Computed values

Q: What does GGA-PBEsol give for Ti5VC5 [C2/m]?
A: The magnetization M is 0.00 μ_B/atom.

Task: estimate the HSE result for tellurite (TeO2).
Answer: calculated lowest direct bandgap 3.34 eV
As measured, TeO2 (Pbca) has an optical gap of 3.7 eV (optical absorption).

Q: What does r²SCAN give for Ca7 O38 Sr1 Ta12(10-11) surface [R3]?
A: The specific surface energy is 0.95 J/m^2.

Task: estimate the r²SCAN result for Mo1 Zn5(100) surface [Immm].
Answer: E_vac − E_F 4.39 eV